Simulation summary

We ran hybrid DFT (HSE06) on NaCa4(BO3)3 in Pm and found that its calculated least direct gap is 5.87 eV. When kesterite Cu2ZnGeS4 in I-4 is calculated with hybrid DFT (HSE06), the calculated least direct gap is 1.91 eV. When Cu2ZnGeS4 (I-4) is measured, the band gap is 2.25 eV (single crystal, spectroscopic ellipsometry at room temperature). We ran DFT (r2SCAN) on KCdAs₃O₆ in P3c1, #158 and found that its calculated least direct gap is 2.84 eV. When TiOF₂ in P4mm, #99 is calculated with hybrid DFT (HSE06), the calculated least direct gap is 4.95 eV. We ran hybrid DFT (HSE06) on As₂SO₆ in C2, #5 and found that its calculated least direct gap is 5.61 eV. We ran hybrid DFT (HSE06) on Sr₂NI in R-3m, #166 and found that its calculated least direct gap is 2.84 eV. We ran hybrid DFT (HSE06) on Ca₃Cu₂Zn₂P₄ in P-3m1, #164 and found that its calculated least direct gap is 1.12 eV. We ran hybrid DFT (HSE06) on Li₂MgSe₂ in P-3m1, #164 and found that its calculated least direct gap is 3.79 eV. When KIO₃ in Pna2₁, #33 is calculated with r2SCAN+rVV10, the calculated least direct gap is 3.18 eV. Experimentally, KIO3 (P1) has an optical gap of 4.02 eV (single crystal, 298 K, optical absorption edge). When RbGeBr3 in R3c is calculated with hybrid DFT (HSE06), the calculated least direct gap is 2.19 eV. When Li₃Cu₂In₅O₁₀ in R3m, #160 is calculated with hybrid DFT (HSE06), the calculated least direct gap is 1.53 eV. When Cs₂SrTa₂O₇ in R-3m, #166 is calculated with hybrid DFT (HSE06), the calculated least direct gap is 5.33 eV. When RbK₂Se₃ in Amm2, #38 is calculated with hybrid DFT (HSE06), the calculated least direct gap is 2.20 eV. We ran DFT (r2SCAN) on BeHI in Pna21 and found that its calculated least direct gap is 4.46 eV. We ran hybrid DFT (HSE06) on NaMoO3F in Pnma and found that its calculated least direct gap is 5.02 eV, its density is 3.70 g/cm³ and its energy above competing phases is 8 meV/atom. When orthorhombic GeS is calculated with hybrid DFT (HSE06), the calculated least direct gap is 1.76 eV. Measurements on it find a smallest direct gap of 1.7 eV (single crystal, 20 K, photoreflectance).